Computed values

1. ordered MoSe1.4Te0.6 (Cm, no. 8), 2D form, 2 layers thick: PET-OMAD-S+D3(BJ) (machine-learned potential) cleavage energy 0.91 J/m2
2. TaMoO4 (P-6m2): GGA-PBEsol (remark: doubtful) density of states within about 0.4 eV of the Fermi level 0.338 states/eV per atom
3. Bi2Sb2SeTe5 (010) (Cm, no. 8), 4.3 Å thick film: GGA-PBEsol mean distance to the nearest neighbour 2.766 Å, distance between the film's outermost nuclei 4.964 Å, shortest distance between two atoms 2.635 Å
4. hexagonal gadolinium oxide: HSE03 net magnetic moment 2.80 μB/atom
5. BiInAsSb (11-20) (R3m, no. 160), 4.1 Å thick film: LDA (remark: doubtful: it includes the strain energy of another functional's geometry) surface energy 0.38 J/m2
6. ordered Sc0.8In0.2N (R-3m, no. 166), Vac_{N}^{0} (site 1 of 3), 30-atom simulation cell, with respect to the elemental phases: GGA-PBEsol formation energy 1.98 eV
7. ordered Ga0.5Al0.5As, (11-20) slab, ~8 Å slab cut parallel to the {110} planes of the cubic parent structure: HSE06@PBE ionization energy 5.54 eV
8. ordered MoS1.5Te0.5 (Cm, no. 8), 2D form, thickness 1 layer: HSE06@PBE (remark: doubtful) ionization energy 6.18 eV
9. scheelite-type CaZnF4 (001), 5.5 Å thick film: GGA-PBEsol surface energy 0.47 J/m2
10. Co2AlO4 (Imma, no. 74), Vac_{O}^{0} (next to 2 Al and 2 Co), periodic cell with 28 atoms: LDA+U (remark: doubtful: the moment doesn't fit the electron count, so bands are partly filled on this k-mesh) net spin moment of the cell 11.3 μB, largest spin moment on one atom 2.849 μB
11. Bi4Sb2Te9, 2D form: HSE06@PBE theoretical band gap 1.21 eV
12. Sc2InAl2N5 (110) (C2/m, no. 12), 11.7 Å thick film: GGA-PBE theoretical smallest direct gap 0.674 eV
13. V2WMoS8 (Pmm2, no. 25), W_{V}^{0} (site 1 of 2), periodic cell with 24 atoms: PBE+D3(BJ) (remark: doubtful) density of states within about 0.4 eV of the Fermi level 0.360 states/eV per atom
14. orthorhombic nickel monosilicide (Pnma, no. 62), Al_{Si}, 1 of 16 replaced: r²SCAN substitution energy -0.13 eV
15. alpha-Sr2VO4 (I4/mmm): r²SCAN volume 13.1 Å³/atom; vs measured: volume = 13.22 Å³/atom (diffraction)
16. Y3GaSc6N10 (Pm, no. 6): GGA-PBEsol energy of mixing from Y2Sc3N5 and Ga2Sc3N5 in the C2/m structure 22.54 meV/atom
17. NbSSe (R3m), P substituting for S, 8.33% P: PBE+D3(BJ) lattice constant a 3.390 Å, lattice constant c 18.03 Å, mean distance from the doped site to its 3 nearest neighbours 2.447 Å, change in volume per atom 1.278 %
18. AlVN2H (P-6m2), neutral V vacancy, under +2% of biaxial strain in the (0001) plane (on the ordered crystal's own axes), 35-atom cell: GGA-PBEsol density of states within about 0.4 eV of the Fermi level 0.224 states/eV per atom, net spin moment of the cell 0.000 μB, largest spin moment on one atom 0.000 μB
19. ordered Si0.875Ge0.125 (P-43m, no. 215), Vac_{Si}^{0} (next to 1 Ge and 3 Si), periodic cell with 32 atoms: MS2 (remark: doubtful) net spin moment of the cell 2 μB
20. TiRuGe2O8 (Imm2): GGA-PBE net magnetic moment 0.17 μB/atom
21. Fe2Co3 (001) (C2/m, no. 12), 4.0 Å thick film: GGA-PBEsol density of states within about 0.2 eV of the Fermi level 1.001 states/eV per atom, spin polarisation near the Fermi level -60.79 %, largest spin moment on one atom 2.720 μB
22. orthorhombic TiNiSi (001) (Pnma, no. 62), 13.9 Å thick film: GGA-PBEsol work function 3.98 eV
23. AuSbTe2 (R3m, no. 160): PBE+D3(BJ) lattice constant a 4.147 Å, lattice constant c 21.38 Å
24. bcc iron (001), 12.9 Å thick film: GGA-PBEsol net magnetic moment 2.42 μB/atom